DFT results

[vdW-DF-cx] trigonal HfTi₂S₆ (space group P3̄1m, No. 162), -1% biaxial strain in the (0001) plane: lowest optical-branch frequency at the BZ center (negative for an imaginary mode) = 75.67 cm^-1
[PET-OMAD-S (machine-learned potential)] orthorhombic InAl₃P₃Sb (space group Pmm2, No. 25), -1.5% biaxial strain in the (001) plane: E(ε) − E(0) = 3.133 meV atom⁻¹, average in-plane normal stress (+ tensile, − compressive) = -1.445 GPa
[LDA] tetragonal MgNbNi₂ (space group P4/mmm, No. 123): lowest optical-branch frequency at the BZ center (negative for an imaginary mode) = 160.9 cm^-1
[SevenNet-l3i5+D3(BJ) (machine-learned potential)] orthorhombic CdBe₃S₃Se (space group Pmm2, No. 25): lowest optical-branch frequency at the BZ center (negative for an imaginary mode) = 61.82 cm^-1
[HSE06] rhombohedral CdSiBr₆ (space group R3̄, No. 148) (remark: doubtful): orientationally averaged effective hole mass (harmonic average) = 1.177 m₀
[HSE06] rhombohedral KGdTe₂ (space group R3̄m, No. 166): total magnetic moment per atom = 1.75 Bohr magnetons per atom
[PET-MAD-S 1.6 (machine-learned potential)] Ba2Zn4Bi3P (space group C222), +1.5% biaxial strain in the (001) plane (remark: doubtful: it relaxed to a cell whose proportions differ from the given one's by over 8%): atomic volume = 26.5 Å³ per atom
[r2SCAN+SOC] HfVN2 (space group Pmmn), on the lattice of HfTiN2: N(E) within ~0.2 eV of EF = 0.554 states/eV per atom
[r2SCAN] monoclinic MgGe₄O₉ (space group C2, No. 5): electron effective mass m* = 0.33 m₀
[r2SCAN+D3(BJ)] orthorhombic ordered AlP₀.₈As₀.₂ (space group Imm2, No. 44) (remark: doubtful: it includes the strain energy of another functional's geometry): ΔHf = -0.71 eV per atom
[PBEsol] rocksalt SrS (space group Fm3̄m, No. 225): atomic volume = 26.7 Å³ per atom; vs observed: volume = 27.26 Å³/atom (diffraction)
[BLYP] Cu10SnGe (space group C2/m): N(E) within ~0.4 eV of EF = 0.281 states/eV per atom
[PBEsol] orthorhombic K₂Li₄BiSb (space group Pmm2, No. 25): orientationally averaged effective hole mass (harmonic average) = 0.251 m₀, Hill-averaged shear modulus GH = 11.08 GPa, E_VRH = 27.18 GPa, isotropic Poisson ratio (VRH) = 0.226, polycrystalline P-wave velocity = 3.087 km s⁻¹
[r2SCAN] rhombohedral In₂Ga₃P₃As₂ (space group R3m, No. 160), +1.5% biaxial strain in the (11-20) plane: calculated minimum vertical band gap = 0.332 eV
[HSE06] orthorhombic PtAu₅ (space group Cmmm, No. 65) (remark: without LO-TO splitting): maximum zone-center phonon frequency (no LO-TO splitting) = 152 cm^-1
[PBEsol] tetragonal RhCu₂Mg₃ (space group P4/mmm, No. 123): C33 = 102.3 GPa, C44 = 67.95 GPa, isotropic Poisson ratio (VRH) = 0.302, polycrystalline P-wave velocity = 5.040 km s⁻¹, transverse sound velocity vt of the polycrystalline aggregate = 2.684 km s⁻¹, Debye characteristic temperature from elastic data = 362.6 K